DFT results

hexagonal Al3Ir2Sc (P6/mmm), on the lattice of YIr2Al3
functional: r2SCAN
intrinsic resistivity at 300 K: 31 micro-ohm cm

monoclinic Ag2Ru4TaW (C2/m)
functional: r2SCAN+SOC
theoretical Eg: 0.0 eV

orthorhombic Al2GaP3 (Imm2)
functional: PBEsol
lowest optical phonon frequency at Γ (imaginary shown as negative): 111.9 cm-1
Tr(κL)/3 at room temperature: 39.03 W/m·K
average lattice thermal conductivity of the isotopically pure crystal at room temperature: 39.88 W/m·K

triclinic Cl2F4FrRu (P-1)
functional: PBEsol
remark: not the ground state
V/N: 22 Å³ per atom

monoclinic NbO4Y (P2/c), +2.4% uniaxial strain along [100]
functional: HSE06+BSE
binding energy E_bind of the lowest momentum-direct exciton: 1.101 eV
lowest dipole-allowed exciton energy: 4.835 eV
refractive index n at 589 nm with electron-hole interaction: 2.237

orthorhombic CHf2N (Pmma)
functional: HSE06
DOS within ~0.2 eV of EF: 0.355 states/eV per atom

triclinic Hg2I2Sb (P-1)
functional: rVV10
lowest optical phonon frequency at Γ (imaginary shown as negative): 22.16 cm-1

trigonal AlFS (P3m1)
functional: r2SCAN+D3(BJ)
maximum phonon frequency at Γ (simulation cell): 824.0 cm-1

trigonal Br6Na2Th (P-31m)
functional: rVV10
harmonic average of the effective mass of holes over crystal directions: 1.071 m_e
GH: 6.39 GPa
Hill-averaged Young's modulus: 16.56 GPa
elastic constant C11: 26.61 GPa
elastic constant C12: 9.72 GPa

CaAuAg3 (I4mm)
functional: r2SCAN
DOS within ~0.2 eV of EF: 0.377 states/eV per atom

monoclinic Be2F5Rb (C2)
functional: PBEsol
V/N: 14 Å³ per atom
lab value: Be2F5Rb (P1): volume 14.31 Å³/atom (diffraction)

BaCd2O3 (P-3m1)
functional: PBEsol+D3
effective mass of electrons: 0.20 m_e

tetragonal Ru3Zr5 (P4/mmm), -2.25% uniaxial strain along [110], other dimensions held
functional: PBEsol
theoretical Eg: 0.0 eV

orthorhombic AlFe2Zr2 (Immm), +3% uniaxial strain along [100], other dimensions held
functional: SevenNet-l3i5 (machine-learned potential)
remark: without LO-TO splitting
maximum zone-center phonon frequency (no LO-TO splitting): 288 cm-1

trigonal HfSSe7Sn3 (P3m1), +2.4% biaxial strain in the (0001) plane
functional: B3LYP
theoretical minimum direct energy gap: 1.794 eV

La2Te3 (R-3c)
functional: PET-MAD-S 1.6 (machine-learned potential)
elastic constant C44: 27.84 GPa
Poisson's ratio νH in the Hill approximation: 0.299
polycrystalline longitudinal sound velocity: 3.602 km s⁻¹
polycrystalline transverse sound velocity: 1.928 km s⁻¹
Debye temperature from elastic constants: 185.3 K
lab value: La2Te3 (Th3P4 type, I-43d): Debye temperature 190 K (calorimetric, from lattice specific heat at 70 K)

monoclinic AgO2Sb (C2/c)
functional: LDA (VWN)
theoretical minimum direct energy gap: 1.344 eV

monoclinic ordered BaFeRhSb0.5As1.5 (C2)
functional: LDA
formation enthalpy: -0.7 eV per atom

SrAgPO4 (I-4)
functional: r2SCAN+D3(BJ)
remark: without LO-TO splitting
maximum zone-center phonon frequency (no LO-TO splitting): 1014 cm-1

orthorhombic ordered Cd0.5Zn0.5O (C222)
functional: PBEsol
remark: doubtful: two programs disagree under PBEsol
Tr(κL)/3 at room temperature: 9.568 W/m·K
average lattice thermal conductivity of the isotopically pure crystal at room temperature: 9.911 W/m·K

PdAuNiSn2 (P3m1), +1% biaxial strain in the (10-10) plane
functional: LDA (VWN)
DOS within ~0.2 eV of EF: 0.407 states/eV per atom

tetragonal AgIn3Ir2 (P4/mmm)
functional: r2SCAN
formation enthalpy: -0.1 eV per atom

monoclinic ordered Mg0.6Zn0.4O (C2/m), +0.75% biaxial strain in the (010) plane
functional: PBEsol
theoretical Eg: 2.4 eV

tetragonal AsReV (P4/nmm)
functional: r2SCAN
a: 3.944 Å
density: 11.11 g cm⁻³
⟨dNN⟩: 2.534 Å
average distance between Re and its 9 nearest neighbours: 2.648 Å